## MnBi2Te4 (R-3m)
r²SCAN results
heat of formation: -0.34 eV atom⁻¹

## NaOH (I41md)
r2SCAN+rVV10 results
heat of formation: -1.42 eV atom⁻¹
measured: NaOH (α, Cmcm): formation enthalpy = -426.6 kJ/mol (298 K)

## Be2SiO4 (I-42d)
r²SCAN results
heat of formation: -2.94 eV atom⁻¹
measured: Be2SiO4 (R-3): formation enthalpy = -2117 kJ/mol (298 K)

## Cu2O (Pn-3m)
r2SCAN+rVV10 results
V/N: 12.6 A^3/atom
measured: volume = 12.97 Å³/atom (diffraction)

## Rh5MnTi2B2 (P4/mbm)
r²SCAN results
V/N: 12.7 A^3/atom

## CdP2 (Pna21)
DD-RSH-CAM with spin-orbit coupling results
calculated bandgap difference (lowest direct − fundamental, DD-RSH-CAM): 0.34 eV

## CdOHCl (P63mc)
r2SCAN+D4 results
density: 4.61 g/cm3
decomposition energy (negative if stable): -32 meV per atom

## Be2BaSbAs (P4/mmm)
PBE results
density: 5.29 g/cm3
decomposition energy (negative if stable): 63 meV per atom
cohesive energy E_c: 3.45 eV atom⁻¹
DOS at the Fermi level: 0.05 per eV per atom

## BeLiN (P63/mmc)
PBE results
V/N: 7.9 A^3/atom
measured: BeLiN (P21/c): volume = 8.58 Å³/atom (diffraction)

## LiReMn2H6 (R-3)
r2SCAN+rVV10 results
V/N: 7.8 A^3/atom

## gamma-In2Se3 (P61)
DD-RSH-CAM with spin-orbit coupling results
calculated band-gap energy: 2.25 eV
measured: band gap = 1.81 eV (γ)

## OsCrMn2O6 (R3)
r2SCAN+U results
heat of formation: -1.83 eV atom⁻¹

## Li3Bi (Pm-3n)
r²SCAN results
V/N: 19.2 A^3/atom

## CdZr2 (I4/mmm), (105) face
r²SCAN results
surface formation energy: 1.59 J m⁻²

## SnNa2F6 (Fddd)
r²SCAN results
heat of formation: -2.91 eV atom⁻¹

## AlNi4Si (Pmn21)
r²SCAN results
density: 7.37 g/cm3
decomposition energy (negative if stable): 6 meV per atom
cohesive energy E_c: 5.00 eV atom⁻¹
DOS at the Fermi level: 0.33 per eV per atom

## K3Ni2F8 (Pmma)
r2SCAN+U results
calculated band-gap energy: 1.02 eV

## Fe2BaO4 (C2/c)
r²SCAN results
heat of formation: -2.09 eV atom⁻¹

## TiRb4Te4 (I-42m)
r2SCAN+rVV10 results
calculated band-gap energy: 1.71 eV

## Li5Cu9S9 (R3m), no spin
r²SCAN results
V/N: 15.2 A^3/atom

## Hg2NBr (P63/mmc)
HSE06 results
calculated smallest direct band-gap energy E_g,dir: 1.66 eV

## RhTi5 (C2/m)
PBE results
heat of formation: -0.30 eV atom⁻¹

## ZrTaN3 (Pnma)
r²SCAN results
density: 9.83 g/cm3
cohesive energy E_c: 7.05 eV atom⁻¹
DOS at the Fermi level: 0.081 per eV per atom

## PtI8 (C2/m)
r2SCAN+D4 results
net magnetization: 0.00 μB per atom